DFT results

P3N5 in P21/c | DFT (PBEsol) | K_0 77 GPa [lab value: P3N5 (Imm2): bulk modulus = 130.3 GPa (powder, high-pressure XRD)]
Th2CuIn in Fm-3m | DFT (r2SCAN) | K_0 77 GPa
ZnNi3FeRuO8 in R3m | r2SCAN+U | K_0 178 GPa
CuCd2O3 in P21/c | r2SCAN+U | K_0 144 GPa